First-principles data

Within optB88-vdW, β-H2CoO2 (+0.8% biaxial strain in the (0001) plane) is found to have an average volume per atom of 7.8 Å³/atom. Pt2CuAl (space group P4/mmm) was studied in GGA-PBE, where its average volume per atom equals 14.2 Å³/atom. Within PET-OMat-S (machine-learned potential), NaSb (space group P4/mmm) (+2% biaxial strain in the (001) plane) is found to have an average volume per atom of 27.1 Å³/atom. In experiments on unstrained NaSb (P21/c), the volume is 29.80 Å³/atom (diffraction). Within r2SCAN+D4, AlBiO3 (space group R-3) (+1.2% biaxial strain in the (0001) plane) is found to have an average volume per atom of 14.2 Å³/atom. Within GGA-PBE, AuIn (space group P4/mmm) is found to have an average volume per atom of 21.5 Å³/atom. Within CHGNet 0.3.0 (machine-learned potential), Ti4FeS8 (space group C2/m) (at 2.5 GPa) is found to have an average volume per atom of 16.4 Å³/atom. Measurements on Ti4FeS8 (C2/m) at ambient pressure find a volume of 17.82 Å³/atom (diffraction). Within DFT-LDA, CdCl2 (space group R-3m) (+3% biaxial strain in the (0001) plane) is found to have an average volume per atom of 23.9 Å³/atom. In the lab, unstrained CdCl2 (R-3m) shows a volume of 24.94 Å³/atom (diffraction). SiSn (space group Pm-3m) was studied in r²SCAN, where its average volume per atom equals 21.1 Å³/atom.